{"formula": "Sc₂HfSi", "sg": "P4₂/n, No. 86", "xc": "r2SCAN", "remark": "the magnetic order is undecided", "largest atomic moment [μB]": 0.06, "magnetisation [T]": 0.05, "size of the spin polarisation at Fermi level [%]": 1, "lead of parallel spins over the best other order [meV per magnetic atom]": 1}
{"formula": "Ra₃SrV₂W₂O₁₂", "sg": "R3̄, No. 148", "xc": "HSE06", "largest atomic moment [μB]": 1.99, "magnetisation [T]": 0.00, "lead of parallel spins over the best other order [meV per magnetic atom]": -85}
{"formula": "Ba₄TiIr₂O₁₂", "sg": "R3̄m, No. 166", "xc": "r2SCAN", "largest atomic moment [μB]": 0.97, "magnetisation [T]": 0.00, "lead of parallel spins over the best other order [meV per magnetic atom]": -50}
{"formula": "NiTi₇N₈", "sg": "Fm3̄m, No. 225", "xc": "r2SCAN", "remark": "the magnetic order is undecided", "largest atomic moment [μB]": 1.50, "magnetisation [T]": 0.21, "size of the spin polarisation at Fermi level [%]": 0.00, "lead of parallel spins over the best other order [meV per magnetic atom]": 1}
{"formula": "BaMnO₂", "sg": "Imma, No. 74", "xc": "r2SCAN", "largest atomic moment [μB]": 3.33, "magnetisation [T]": 0.00, "lead of parallel spins over the best other order [meV per magnetic atom]": -256}
{"formula": "FeWCl6", "sg": "P-31m", "xc": "r2SCAN+U+rVV10", "remark": "the magnetic order is undecided", "largest atomic moment [μB]": 3.67, "magnetisation [T]": 0.00, "lead of parallel spins over the best other order [meV per magnetic atom]": -49}
{"formula": "YCo₃Cu₂", "sg": "P6/mmm, No. 191", "xc": "r2SCAN", "largest atomic moment [μB]": 1.74, "magnetisation [T]": 0.00, "size of the spin polarisation at Fermi level [%]": 0.00, "lead of parallel spins over the best other order [meV per magnetic atom]": -10}
{"formula": "Ca₇La₂Sm₂O₉", "sg": "I4/mmm, No. 139", "xc": "r2SCAN", "remark": "4f moments left out", "largest atomic moment [μB]": 0.13, "magnetisation [T]": 0.04, "size of the spin polarisation at Fermi level [%]": 54}
{"formula": "Mg3Ru2In5", "sg": "P4/mmm", "xc": "r2SCAN", "remark": "the magnetic order is undecided", "largest atomic moment [μB]": 0.52, "magnetisation [T]": 0.05, "size of the spin polarisation at Fermi level [%]": 6, "lead of parallel spins over the best other order [meV per magnetic atom]": 3}
{"formula": "MnInO₃", "sg": "Cc, No. 9", "xc": "r2SCAN", "largest atomic moment [μB]": 3.34, "magnetisation [T]": 0.83, "size of the spin polarisation at Fermi level [%]": 100, "lead of parallel spins over the best other order [meV per magnetic atom]": 14.2, "observed": "MnInO3 (P63cm): ordered moment = 3.25 μB (for Mn, at 1.5 K, by neutron diffraction, on a powder)"}
{"formula": "Zn₂PdIrS₅", "sg": "Cmcm, No. 63", "xc": "r2SCAN+rVV10", "largest atomic moment [μB]": 0.28, "magnetisation [T]": 0.00, "size of the spin polarisation at Fermi level [%]": 0.00, "lead of parallel spins over the best other order [meV per magnetic atom]": -4}
{"formula": "Sc₃ZrN", "sg": "P6₃/mmc, No. 194", "xc": "r2SCAN", "remark": "the magnetic order is undecided", "largest atomic moment [μB]": 0.49, "lead of parallel spins over the best other order [meV per magnetic atom]": 0.0}
{"formula": "Mn₂FeP", "sg": "Pmmm, No. 47", "xc": "r2SCAN", "largest atomic moment [μB]": 3.41, "magnetisation [T]": 0.53, "size of the spin polarisation at Fermi level [%]": 24, "lead of parallel spins over the best other order [meV per magnetic atom]": -99}
{"formula": "Hf₂V₃FeC₂", "sg": "P4mm, No. 99", "xc": "r2SCAN", "largest atomic moment [μB]": 2.09, "magnetisation [T]": 0.00, "size of the spin polarisation at Fermi level [%]": 0.00}
{"formula": "CoFe₂ScIn₂AlO₁₀", "sg": "R3m, No. 160", "xc": "r2SCAN+U", "largest atomic moment [μB]": 3.81, "magnetisation [T]": 0.00, "lead of parallel spins over the best other order [meV per magnetic atom]": -152}
{"formula": "FeGaGe₂", "sg": "P3̄m1, No. 164", "xc": "r2SCAN", "remark": "the magnetic order is undecided", "largest atomic moment [μB]": 2.66, "magnetisation [T]": 0.36, "size of the spin polarisation at Fermi level [%]": 27, "lead of parallel spins over the best other order [meV per magnetic atom]": 2}